Computed values

According to r2SCAN, D019 Co<sub>3</sub>Pt has a shear modulus of 97 GPa and a Young's modulus of 255 GPa.
At the r2SCAN level, the tungsten iron nickel boride W<sub>2</sub>FeNiB<sub>2</sub> in No. 31 shows a shear modulus of 183 GPa and a Young's modulus of 458 GPa.
At the r²SCAN+rVV10 level, BC<sub>2</sub>N in No. 25 shows a shear modulus of 462 GPa and a Young's modulus of 1011 GPa. Experiment gives BC2N (cubic (c-BC2N)) a shear modulus of 238 GPa (polycrystal, nanostructure, nanocrystalline, Brillouin scattering).
According to r²SCAN+rVV10, ordered Sr<sub>0.5</sub>Ca<sub>0.5</sub>O in No. 166 has a shear modulus of 70 GPa and a Young's modulus of 171 GPa.
According to r²SCAN+U, the calcium copper nickel oxide Ca<sub>7</sub>Cu<sub>8</sub>NiO<sub>16</sub> in No. 25 has a shear modulus of 47 GPa and a Young's modulus of 126 GPa.
At the r²SCAN+U level, Cs3Cu2AlMo4O16 in I-42d shows a shear modulus of 13 GPa and a Young's modulus of 34 GPa.
According to r2SCAN, SrHfP2 in R-3m has a shear modulus of 57 GPa and a Young's modulus of 140 GPa.
At the r²SCAN+U level, ZnFe2O4 in R-3 shows a shear modulus of 27 GPa and a Young's modulus of 75 GPa. When ZnFe2O4 (Fd-3m) is measured, the shear modulus is 62.5 GPa (single crystal, Hill average of ultrasonic elastic constants of Watanabe et al.).
According to r2SCAN, the Mn-Ir-Pt-Ga compound MnIr<sub>3</sub>PtGa<sub>3</sub> in No. 141 has a shear modulus of 79 GPa and a Young's modulus of 211 GPa.
At the r2SCAN level, kotulskite (PdTe) shows a shear modulus of 20 GPa and a Young's modulus of 56 GPa.
According to r2SCAN, the lithium rhenium oxide LiReO<sub>4</sub> in No. 110 has a shear modulus of 11 GPa and a Young's modulus of 30 GPa.
According to r2SCAN, the barium copper phosphide BaCuP in No. 194 has a shear modulus of 40 GPa and a Young's modulus of 100 GPa.
According to PBEsol, the calcium hafnium nitride CaHf<sub>4</sub>N<sub>6</sub> in No. 63 has a shear modulus of 114 GPa and a Young's modulus of 287 GPa.
At the r2SCAN level, the tungsten rhenium aluminum silicide W<sub>2</sub>Re<sub>2</sub>AlSi<sub>7</sub> in No. 44 shows a shear modulus of 179 GPa and a Young's modulus of 429 GPa.
At the r2SCAN level, ScTiNb2C3N in P21/m shows a shear modulus of 201 GPa and a Young's modulus of 483 GPa.
At the r2SCAN level, GaAl<sub>2</sub>GeSiAs<sub>3</sub> in No. 160 shows a shear modulus of 49 GPa and a Young's modulus of 121 GPa.
At the r2SCAN level, SrLaAlTiO<sub>6</sub> in No. 216 shows a shear modulus of 127 GPa and a Young's modulus of 313 GPa.
At the r²SCAN+rVV10 level, Ba<sub>2</sub>BeSiO<sub>2</sub>N<sub>2</sub> in No. 53 shows a shear modulus of 39 GPa and a Young's modulus of 104 GPa.
At the r²SCAN+U level, Ni8CrNb15O48 in P1 shows a shear modulus of 76 GPa and a Young's modulus of 198 GPa.
At the r2SCAN level, the strontium tantalum nitride Sr<sub>2</sub>TaN<sub>3</sub> in No. 36 shows a shear modulus of 33 GPa and a Young's modulus of 88 GPa.
At the PBEsol level, the lanthanum chromium thorium nitride La<sub>11</sub>Cr<sub>4</sub>ThN<sub>20</sub> in No. 75 shows a shear modulus of 74 GPa and a Young's modulus of 189 GPa.
At the r2SCAN level, FeCoAs in F-43m shows a shear modulus of 63 GPa and a Young's modulus of 169 GPa.
According to r2SCAN, Y2ReO6 in P42/mnm has a shear modulus of 67 GPa and a Young's modulus of 177 GPa.
At the r2SCAN level, trigonal Ni2CuB2 in P-3m1, #164 shows a shear modulus of 65 GPa and a Young's modulus of 173 GPa.
According to r²SCAN+D4, Ti<sub>2</sub>Sb<sub>3</sub>S<sub>4</sub> in No. 2 has a shear modulus of 12 GPa and a Young's modulus of 31 GPa.
According to r2SCAN, Ir9Zn5GaSi3 in P4mm has a shear modulus of 87 GPa and a Young's modulus of 233 GPa.
At the r2SCAN level, Ni<sub>8</sub>Ir<sub>2</sub>Zn<sub>8</sub>PbTe<sub>2</sub> in No. 139 shows a shear modulus of 29 GPa and a Young's modulus of 80 GPa.
According to r2SCAN, Cs<sub>3</sub>CoFeWN<sub>4</sub> in No. 2 has a shear modulus of 9 GPa and a Young's modulus of 25 GPa.
According to r2SCAN, TiAl2Ge in I-4m2 has a shear modulus of 84 GPa and a Young's modulus of 203 GPa.
According to r2SCAN, the Th-Bi compound Th<sub>3</sub>Bi in No. 129 has a shear modulus of 28 GPa and a Young's modulus of 72 GPa.
At the r²SCAN+rVV10 level, ordered PbZr<sub>0.75</sub>Ti<sub>0.25</sub>O<sub>3</sub> in No. 6 shows a shear modulus of 55 GPa and a Young's modulus of 144 GPa.
At the r²SCAN+rVV10 level, trigonal BiAl3Te6 in P-31m, #162 shows a shear modulus of 16 GPa and a Young's modulus of 40 GPa.